First-principles data

Crystal; Symmetry; Case; Method; Remark; Atomic volume [Å^3/atom]; observed
IrTiO3; R3c; -; PET-OMat-S (machine-learned potential); -; 11.0; -
Fe5ZrSc4; P4/mmm; at a pressure of 6 GPa; HSE06; doubtful; 17.4; -
Cu3AsTe4; I-42m; -; r²SCAN; -; 26.5; -
Pt2SnSeS2; C2/m; -; r²SCAN+rVV10; -; 20.5; -
scheelite-type MoBaO4; -; -; PBEsol; -; 16.4; volume = 16.67 Å³/atom (298 K, diffraction)
Au3Ni4; I4/mmm; -; r²SCAN; doubtful; 13.6; -
SrCa2CuSi2O8; P-3m1; -; MACE-MPA-0 (machine-learned potential); -; 12.5; -
K3TaSeTe3; R3m; -0.5% uniaxial strain along [0001]; PBEsol; -; 36.3; -
Mo2Se3Te; Cm; -; r²SCAN+D3(BJ); -; 22.7; -
Ag2AsOF5; Imm2; +1% biaxial strain in the (001) plane; SevenNet-l3i5 (machine-learned potential); -; 18.5; -
A15 IrCr3; -; at a pressure of 15 GPa; r²SCAN; -; 11.7; IrCr3 (Pm-3n) at ambient pressure: volume = 12.85 Å³/atom (diffraction)
scheelite-type LuAsO4; -; -; PET-OMat-S (machine-learned potential); -; 11.4; LuAsO4 (I41/amd): volume = 12.53 Å³/atom (diffraction)